MnAlSn (P4/nmm, tetragonal), spins up-down-up-down by GGA-PBEsol → largest local magnetic moment (spin contribution) 2.332 μ_B, E − E(FM start) 143.1 meV per Mn atom, N(E) within ~0.4 eV of E_F 0.805 states/eV per atom
ordered BaPdSe₀.₅S₁.₅ (Pm, monoclinic) by MACE-MPA-0+D3(BJ) (machine-learned potential) → V/N 25 Å3/atom
Co₂Ir₃Al₄ (Pmmm, orthorhombic), spins parallel by GGA-PBEsol → a 4.191 Å, b-axis lattice constant 4.207 Å, c lattice constant 8.267 Å, density 9.142 g/cm3, mean distance to the closest neighbouring atom 2.485 Å
HfMgTi₂As₂ (I4mm, tetragonal) by SevenNet-0 (machine-learned potential) → softest optical mode frequency at q = 0 (negative if unstable) 89.33 cm⁻¹
MnGeF4 (C2/c) by r²SCAN → net magnetic moment μ 0.8 μB/atom
NbWTe5 (P21/m) by rev-vdW-DF2 → V/N 27 Å3/atom
Nb₄Ta₃Mo₂ (P-3m1, trigonal) by DFT-LDA → V/N 17 Å3/atom
Hf₂CSe MAX phase, +2.4% biaxial strain in the (0001) plane by GGA-PBEsol → V/N 16 Å3/atom
UGeSe (I4/mmm, tetragonal) by DFT-LDA → V/N 20 Å3/atom [experiment: volume = 21.87 Å³/atom (diffraction)]
Hg3Zn2S5 (I-4m2), -0.5% uniaxial strain along [001] by PET-OMat-S (machine-learned potential) → V/N 24 Å3/atom
SiN₂ (Pa-3, cubic), +2.4% biaxial strain in the (001) plane by GGA-PBEsol → electron effective mass 0.61 m₀
W₂TiS₂Se₂Te₂ (P3m1, trigonal) by r2SCAN+D3(BJ) → V/N 22 Å3/atom
NbRuCoIr (F-43m, cubic) by GGA-PBEsol → net magnetic moment μ 0.3 μB/atom
scheelite-type CaMoO4 (I41/a) by LAK → calculated min. direct gap 3.785 eV [experiment: band gap = 4.76 eV (single crystal, optical absorption edge)]
TaV₅Rh₂ (P-4m2, tetragonal), -2% biaxial strain in the (001) plane by r²SCAN (remark: doubtful: the average over energy may be far from the value at the Fermi level itself, and can even change the other way) → N(E) within ~0.2 eV of E_F 0.725 states/eV per atom
In4AlAs5 (Cm), +0.75% biaxial strain in the (100) plane by HSE → calculated min. direct gap 0.747 eV, strain energy 1.112 meV/atom, average in-plane stress (σ_xx + σ_yy)/2 (tensile > 0) 0.884 GPa
La₃Se₄ (R-3m, rhombohedral) by optB86b-vdW (remark: doubtful: it includes the strain energy of another functional's geometry) → E_form -1.9 eV atom⁻¹ [experiment: La3Se4 (I-43d): formation enthalpy = -1340 kJ/mol (298 K)]
Ag₃Cu₂NiSn₂ (R3m, rhombohedral) by GGA-PBEsol → E_form 0.0 eV atom⁻¹
CuCoRhF6 (P312), spins parallel by r²SCAN → calculated VBM–CBM gap 0.5 eV
Ag₂Au₅ (R-3m, rhombohedral) by PET-OMat-S (machine-learned potential) → E_form 0.0 eV atom⁻¹
NiZnAs (P4/nmm, tetragonal) by HSE12s → N(E) within ~0.2 eV of E_F 0.275 states/eV per atom
21R-SiC (R3m), +4.5% shear strain between [1-100] and [11-20] by r²SCAN → calculated VBM–CBM gap 1.8 eV [experiment: unstrained SiC (21R, R3m): band gap = 2.86 eV (4.2 K, indirect, exciton gap (exciton binding energy not added))]
Ni₃Fe₂Co₃ (Pm, monoclinic) by GGA-PBEsol (remark: doubtful: the run may have ended in a false, metastable or unconverged electronic or spin state) → density 9.344 g/cm3, mean distance to the closest neighbouring atom 2.427 Å, a 4.908 Å, b-axis lattice constant 3.964 Å, c lattice constant 8.488 Å, average nearest-neighbor distance at the 12-coordinate Ni site 2.451 Å
ZnVO₃ (C2/c, monoclinic), spins ferromagnetic by HSE → net magnetic moment μ 0.2 μB/atom